First-principles data

C₂H₆S₆ (P2₁/c, #14) / r²SCAN+D3(BJ)-ATM / hole mass (harmonic mean over directions) 3.228 m_e
Pb₅S₂SeTe₂ (I4mm, #107), at p = 1.5 GPa / DFT (PBEsol) (remark: doubtful: the gap is so narrow that the bands may be inverted) / hole mass (harmonic mean over directions) 0.151 m_e
ScSnIO₆ (P312, #149) / DFT (r2SCAN) (remark: doubtful) / hole mass (harmonic mean over directions) 1.555 m_e
Ba2Sr4N3H3 (C2/m), +0.5% biaxial strain in the (010) plane / HSE03 (remark: doubtful) / hole mass (harmonic mean over directions) 1.746 m_e
NaInHfF6 (P312), +1% biaxial strain in the (10-10) plane / AK13 / hole mass (harmonic mean over directions) 2.329 m_e
CaMg₂CdTe₃Se (P1, #1) / DFT (r2SCAN) (remark: doubtful) / hole mass (harmonic mean over directions) 0.575 m_e
Pb₂Cd₂SSe₃ (P3m1, #156) / GLLB-SC / hole mass (harmonic mean over directions) 0.643 m_e
W3CrO12 (Cm) / DFT (PBEsol) (remark: doubtful) / hole mass (harmonic mean over directions) 1.674 m_e
NaLiTa₂S₄ (P3̄m1, #164) / r²SCAN+D3(BJ) / hole mass (harmonic mean over directions) 0.565 m_e
C4H12Si (Pnma), at 4 GPa / DFT (LDA) / hole mass (harmonic mean over directions) 1.404 m_e
C₁₀H₁₄MgN₄O₈ (P1̄, #2), at p = 2 GPa / OFR2 (remark: doubtful) / hole mass (harmonic mean over directions) 7.569 m_e
CH₆N₄O₄ (P2₁/c, #14), at p = 6 GPa / rVV10 (remark: doubtful) / hole mass (harmonic mean over directions) 2.262 m_e
RbCdCO₃H (P6̄m2, #187), at the lattice parameters of KCdCO₃H / DFT (r2SCAN) (remark: doubtful) / hole mass (harmonic mean over directions) 3.852 m_e
Rb3KHg2Pb2 (Pm) / DFT (r2SCAN) (remark: doubtful: the gap is so narrow that the bands may be inverted) / hole mass (harmonic mean over directions) 0.697 m_e
LaTaN2O (Fmmm), +1.5% biaxial strain in the (001) plane / DFT (r2SCAN) / hole mass (harmonic mean over directions) 1.843 m_e / energy relative to the unstrained cell 7.249 meV/atom / mean in-plane stress, positive in tension 6.016 GPa
NaLaTl₂I₆ (R3, #146) / LDA+U / hole mass (harmonic mean over directions) 1.448 m_e
Sr2Sc2O5 (P4/mmm) / DFT (r2SCAN) (remark: doubtful) / hole mass (harmonic mean over directions) 1.175 m_e
RbAgC₂ (P4₂/mmc, #131) / WC (remark: doubtful) / hole mass (harmonic mean over directions) 1.253 m_e
beta-Lu₂Si₂O₇, +3.38% shear deformation between [001] and [010] / hybrid DFT (HSE06) (remark: doubtful) / hole mass (harmonic mean over directions) 2.489 m_e
Co₂BiAsS₂ (P2₁, #4), at the lattice parameters of Ir₂BiAsS₂ / TASK / hole mass (harmonic mean over directions) 0.584 m_e
Ba₃HfGeO₇ (I4mm, #107) / DFT (r2SCAN) / hole mass (harmonic mean over directions) 5.446 m_e
C16H12Se2 (P21) / r²SCAN+D3(BJ)-ATM / hole mass (harmonic mean over directions) 3.719 m_e
ZrTiO₄ (P4̄2₁m, #113), +2% [001] uniaxial strain / TASK / hole mass (harmonic mean over directions) 2.086 m_e
Ti₂RuNiP₂ (I4̄2d, #122) / DFT (r2SCAN) / hole mass (harmonic mean over directions) 0.631 m_e
LuCuO₃ (Pbcm, #57), +2.25% shear deformation between [010] and [001] / DFT (r2SCAN) / hole mass (harmonic mean over directions) 1.144 m_e / median energy of the optical transitions 2.823 eV / energy relative to the unstrained cell 1.202 meV/atom / shear stress 1.466 GPa
C₁₆H₁₆N₂S₄ (P1̄, #2), at p = 4 GPa / optB88-vdW (remark: doubtful) / hole mass (harmonic mean over directions) 5.045 m_e
Ge₂HfCl₇F (Cm, #8) / DFT (LDA) (remark: doubtful) / hole mass (harmonic mean over directions) 2.307 m_e
Li3AgI4 (Amm2) / DFT (r2SCAN) / hole mass (harmonic mean over directions) 0.891 m_e
C₆H₈O₄ (P1, #1), at p = 4 GPa / HSE06+D3(BJ) (remark: doubtful) / hole mass (harmonic mean over directions) 4.486 m_e
cubic CsPbBr₃ (Pm3̄m, #221) / DFT (r2SCAN) / hole mass (harmonic mean over directions) 0.175 m_e [measured: CsPbBr3 (Pnma): hole mass 0.26 m_e (angle-resolved photoelectron spectroscopy)]
Ga₃Al₃Sb₂PAs₃ (Cm, #8), +1.5% [100] uniaxial strain / DFT (r2SCAN) / hole mass (harmonic mean over directions) 0.204 m_e / energy relative to the unstrained cell 1.860 meV/atom / uniaxial stress, positive in tension 1.669 GPa
InSe, ultrathin sheet, uniaxially strained by +1.6% along a shortest lattice vector, transverse dimensions unchanged / DFT (r2SCAN) (remark: doubtful) / hole mass (harmonic mean over directions) 3.981 m_e